- InAlO3 [Pm-3m]: LAK volume 10.0 Å³ per atom
- ordered Ba₀.₅Sr₀.₅HfO₃ [P4/mmm]: DFT (LDA) volume 13.7 Å³ per atom
- RuPt₄ [I4/mmm], (001) in-plane biaxial strain of -1.5%: SevenNet-0 (machine-learned potential) volume 15.3 Å³ per atom
- ScLuIn₂O₆ [I-42m]: DFT-r2SCAN volume 12.8 Å³ per atom
- Sc₁₀CrBi₅ [I422]: DFT-PBE volume 24.0 Å³ per atom
- Mo₂GaC MAX phase, (0001) in-plane biaxial strain of -1.2%: DFT-r2SCAN volume 13.1 Å³ per atom
- Ca₃Ni₂O₆ [R-3c]: PBE+U volume 11.5 Å³ per atom
- MoReS2Te2 [Imm2]: PET-MAD-S 1.6 (machine-learned potential) volume 21.9 Å³ per atom
- NaScHf₂O₆ [I-42m]: DFT-PBEsol volume 12.2 Å³ per atom
- NiSc [Pm-3m], (001) in-plane biaxial strain of -1.5%: DFT-PBEsol volume 15.0 Å³ per atom [lab value: unstrained NiSc (Pm-3m): volume = 15.94 Å³/atom (diffraction)]
- Zn₃SSe₂ [Imm2]: PET-MAD-S 1.6 (machine-learned potential) volume 21.6 Å³ per atom
- NbMo [R-3m]: MACE-MPA-0 (machine-learned potential) volume 17.2 Å³ per atom
- KLaHf₂O₆ [Fm-3m]: DFT-PBE volume 14.2 Å³ per atom
- ZrNiCu [P-62m]: DFT-PBE volume 15.1 Å³ per atom
- In₂GaAs₃ [I-4m2], (001) in-plane biaxial strain of +3%: revTPSS volume 27.3 Å³ per atom
- SrHg₂Si₂ [Imm2], (001) in-plane biaxial strain of +1.2%: SevenNet-l3i5 (machine-learned potential) volume 23.6 Å³ per atom